With PET-MAD-S 1.6 (machine-learned potential), we obtain for Ga₂AlP₃ in I-4m2, tetragonal (in the Ga₂AlAs₃ lattice) an elastic stiffness c44 of 52.94 GPa, a Poisson's ratio (Voigt–Reuss–Hill average) of 0.160, a longitudinal sound velocity v_l (polycrystalline) of 5.849 km/s, a polycrystalline transverse sound velocity of 3.722 km/s and a Debye temperature Θ_D from the average sound velocity of 429.2 K. With DFT-LDA, we obtain for PdCoSi in P-62m, hexagonal a volume of 11.9 Å3/atom. With DFT-LDA, we obtain for HfSiO4 in F-43m an electron band mass of 0.65 m₀. With GGA-PBEsol, we obtain for SiCO₄ in P2₁, monoclinic a hole effective mass (harmonic mean over directions) of 2.507 m₀, a modulus of rigidity (Hill average) of 66.82 GPa and a modulus of elasticity (Hill average) of 145.6 GPa. In experiments on C (diamond, Fd-3m), the band gap is 5.4 eV (300 K). With DFT-LDA, we obtain for 4H diamond (C) in P6₃/mmc, hexagonal a computed electronic band gap of 4.77 eV. In the lab, unstrained Zn2NCl (Pna21) shows a band gap of 3.21 eV. With PBEsol+D3(BJ), we obtain for Zn₂NCl in R3m, rhombohedral (biaxially strained by +2% in the (0001) plane) a computed electronic band gap of 0.00 eV. With GFN1-xTB (tight binding), we obtain for willemite-II Si3N4 in I-43d (-2.4% biaxial strain in the (111) plane) a hole effective mass (harmonic mean over directions) of 2.278 m₀, an energy relative to the unstrained structure of 16.59 meV atom⁻¹ and an average in-plane stress (tensile positive) of -10.84 GPa. Calculations on VSiCSn in P3m1, trigonal with SevenNet-l3i5 (machine-learned potential) yield an elastic stiffness c11 of 179.5 GPa, an elastic stiffness c12 of 121.1 GPa, an elastic stiffness c13 of 123.9 GPa, an elastic stiffness c33 of 292.5 GPa and an elastic stiffness c44 of -66.06 GPa.